First-principles data

Formula  Space group  System  Functional  Remark  Highest phonon wavenumber at q = 0 (without LO–TO splitting) [cm^-1]  observed
cesium gold sulfide CsAuS  Cmcm, No. 63  -  r2SCAN meta-GGA  without LO-TO splitting  327  -
indium aluminum arsenide In5AlAs6  P3m1, No. 156  -  DFT (PBEsol)  without LO-TO splitting  344  -
As4Se3  R-3m  -  r²SCAN+D3(BJ)  without LO-TO splitting  277  -
Ti3W5 intermetallic  C2, No. 5  -  SevenNet-l3i5 (machine-learned potential)  without LO-TO splitting  236  -
nickel nitride Ni4N  Pm-3m, No. 221  (001) plane strained biaxially by -2.4%, remaining dimensions unchanged  DFT (PBEsol)  without LO-TO splitting  664  -
BaNa2HfSe3S  Cm, No. 8  -  DFT (PBEsol)  without LO-TO splitting  353  -
Ag2AuTlTiO4  P-42m, No. 111  -  MACE-MPA-0 (machine-learned potential)  without LO-TO splitting  586  -
Ni2CuAl intermetallic  I4/mmm, No. 139  +1% isotropic strain within the (001) plane  HSE06 hybrid DFT  without LO-TO splitting  315  -
Sn2Cd3STe4  R3m, No. 160  -  PET-OMAD-S (machine-learned potential)  without LO-TO splitting  223  -
calcium tantalum oxide CaTa2O6  Imm2, No. 44  -  MACE-MPA-0 (machine-learned potential)  without LO-TO splitting  918  -
ordered MgSe0.5Te0.5  P3m1, No. 156  -  DFT (PBEsol)  without LO-TO splitting  292  -
β-BeO  -  under uniaxial strain of +1.5% in the [100] direction  DFT (PBEsol)  without LO-TO splitting  965  unstrained BeO (bromellite, P63mc): highest zone-centre phonon = 1097 cm⁻¹ (Raman)
nickel zinc telluride NiZnTe  F-43m, No. 216  -  PET-OMat-S (machine-learned potential)  without LO-TO splitting  157  -
HgGa4P4Se  R3m, No. 160  -  PET-MAD-S 1.6 (machine-learned potential)  without LO-TO splitting  374  -
SiC  P4_2/mnm, No. 136  under uniaxial strain of -2% in the [100] direction  r2SCAN meta-GGA  without LO-TO splitting  938  unstrained SiC (3-layer polytype, F-43m): highest zone-centre phonon = 795 cm⁻¹ (Raman)
YPt2Ga3 intermetallic  P6/mmm, No. 191  -  PET-MAD-S 1.6 (machine-learned potential)  without LO-TO splitting  281  -
hexagonal LiO  P63/mmc  -  DFT (PBEsol)  without LO-TO splitting  825  highest zone-centre phonon = 790 cm⁻¹ (powder, Raman)
VPd2Zn  P4/mmm  -  DFT (PBEsol)  without LO-TO splitting  275  -
lithium gallium sulfide LiGaS2  I-42d, No. 122  -  optB88-vdW  without LO-TO splitting  394  -
TaAgCo4 intermetallic  F-43m, No. 216  -  HSE06 hybrid DFT  doubtful: the run may have ended in a false, metastable or unconverged electronic or spin state; without LO-TO splitting  281  -
copper mercury indium selenide CuHg2InSe4  I-4, No. 82  -  vdW-DF-C09  without LO-TO splitting  215  -
indium gallium phosphide InGa5P6  P31m, No. 157  -  r2SCAN meta-GGA  without LO-TO splitting  387  -
ordered Mg0.75Hg0.25Te  P-43m, No. 215  under uniaxial strain of +3% in the [001] direction  WC  without LO-TO splitting  268  -
TiWRuAl3 intermetallic  Amm2, No. 38  -  SevenNet-0 (machine-learned potential)  without LO-TO splitting  304  -
Zn6S5Te  Cm, No. 8  under uniaxial strain of +1% in the [010] direction  HSE06 hybrid DFT  without LO-TO splitting  333  -
AuSO4  I-4, No. 82  -  MACE-MPA-0 (machine-learned potential)  without LO-TO splitting  914  -
PtAlPb intermetallic  F-43m, No. 216  -  HSE06 hybrid DFT  without LO-TO splitting  191  -
In3AlP2Sb2  Pmm2, No. 25  in the In3AlAs2Sb2 lattice  DFT (PBEsol)  without LO-TO splitting  332  -
MgHg3S2Se2  R3m  -  MACE-MPA-0 (machine-learned potential)  without LO-TO splitting  220  -
Cd2Mg3ZnSe6  P1  -  MACE-MPA-0 (machine-learned potential)  without LO-TO splitting  266  -
potassium niobium selenide K3NbSe4  I-43m, No. 217  -  PET-OMat-S (machine-learned potential)  without LO-TO splitting  296  -
niobium ruthenium silicide NbRuSi  P-6m2, No. 187  -  PET-OMAD-S (machine-learned potential)  without LO-TO splitting  372  -